{"formula": "Sn2Pb3SSe4", "sg": "I4/mmm", "case": "neutral Se_{Pb} (next to 6 Se), supercell size: 30 atoms", "xc": "r2SCAN", "remark": "doubtful: the cells may differ in a second way, such as a distortion that only some of them made, so their differences needn't come from the stated change", "displacement d_max of the most displaced host atom [Å]": 0.368}
{"formula": "Ga6Pd4Ca", "sg": "P-6m2", "xc": "LDA (VWN)", "average DOS within approximately ±0.4 eV of the Fermi level [states/eV per atom]": 0.363}
{"formula": "Ir4TiSc3", "sg": "P4/mmm", "case": "neutral V_{Ir} (next to 6 Ir, 4 Sc and 4 Ti), supercell size: 32 atoms", "xc": "PBEsol", "average DOS within approximately ±0.4 eV of the Fermi level [states/eV per atom]": 0.514}
{"formula": "GaFeMnCr", "sg": "F-43m", "case": "Cu_{Mn}, 1/8 substitution", "xc": "PBEsol", "unit-cell edge length a [Å]": 5.626, "mean dopant-site bond length (CN = 8) [Å]": 2.469, "volume change per atom [%]": 0.451}
{"formula": "Au3RuIr4Ca4", "sg": "P2/m", "xc": "r2SCAN", "mean interatomic distance between gold and its 12 nearest neighbouring atoms [Å]": 2.962, "mean interatomic distance between ruthenium and its 12 nearest neighbouring atoms [Å]": 2.918}
{"formula": "baddeleyite (ZrO2)", "case": "(110) surface, t_film = 7.3 Å", "xc": "optPBE-vdW", "calculated band-gap energy [eV]": 3.8, "experimental value": "bulk ZrO2 (P21/c): band gap = 5.5 eV"}
{"formula": "Mo3TiS2Se6", "sg": "Cm", "case": "As_{S} (next to 3 Mo), 1/4 substitution", "xc": "r²SCAN+D3(BJ)", "substitution energy E_sub [eV]": 1.9}
{"formula": "NiHf2Si3", "sg": "Fmmm", "case": "neutral Si_{Ni}, 36 atoms per supercell, pure elements as reference", "xc": "PBEsol", "E_form [eV]": 3.0}
{"formula": "InNbMg2", "sg": "P4/mmm", "case": "neutral V_{In}, supercell size: 32 atoms", "xc": "r²SCAN+SOC", "average DOS within approximately ±0.4 eV of the Fermi level [states/eV per atom]": 0.442}
{"formula": "AlCoY2", "sg": "P4/mmm", "case": "Zn_{Al}, 1/8 substitution", "xc": "r2SCAN", "unit-cell edge length a [Å]": 3.487, "c-axis length [Å]": 7.146, "mean dopant-site bond length (CN = 14) [Å]": 3.294, "volume change per atom [%]": -0.332}
{"formula": "ZnAgPdCa(11-20) surface", "sg": "R3m", "case": "t_film = 8.8 Å", "xc": "PBEsol", "γ_surf [J m⁻²]": 1.0}
{"formula": "Cr23C6", "sg": "Fm-3m", "case": "Mo substituting for Cr (3-fold site), 1 in 23", "xc": "PET-OMat-S (machine-learned potential)", "substitution energy E_sub [eV]": 0.7}
{"formula": "K4TlCs3S4", "sg": "Pm", "xc": "HSE06", "remark": "doubtful: it includes the strain energy of another functional's geometry", "mixing energy relative to CsKS and TlKS in the Pnma structure [meV atom⁻¹]": 21.04}
{"formula": "InAu8(100) surface", "sg": "C2/m", "case": "t_film = 4.3 Å", "xc": "LDA", "remark": "doubtful", "average DOS within approximately ±0.2 eV of the Fermi level [states/eV per atom]": 0.260}
{"formula": "MnP-type WP", "sg": "Pnma", "case": "Bi_{P}, 1/16 substitution", "xc": "HSE06", "substitution energy E_sub [eV]": 4.4}
{"formula": "Zr3Hf2C2N3", "sg": "R3m", "case": "P_{C} (next to 3 Hf and 3 Zr), 1/8 substitution", "xc": "PBEsol", "substitution energy E_sub [eV]": 1.0}